First-principles data

K4AgTeS2 (C2) by DFT-HSE06 => calculated band gap 2.7 eV
FeOBr (iron oxybromide) (P3m1, #156) by r2SCAN+U+rVV10 => magnetisation with spins free to turn 0.00 T, net moment per magnetic atom with spins free to turn 0.00 μB
3R-niobium disulfide by DFT-HSE06 => calculated band gap 0.6 eV; vs lab value: NbS2 (P63/mmc): band gap = 0 eV (a metal, no gap)
Sc3ZrCo3Pd4Sn4 (R3m) by DFT-r2SCAN (remark: the magnetic order is undecided) => magnetic moment 0.0 μB per atom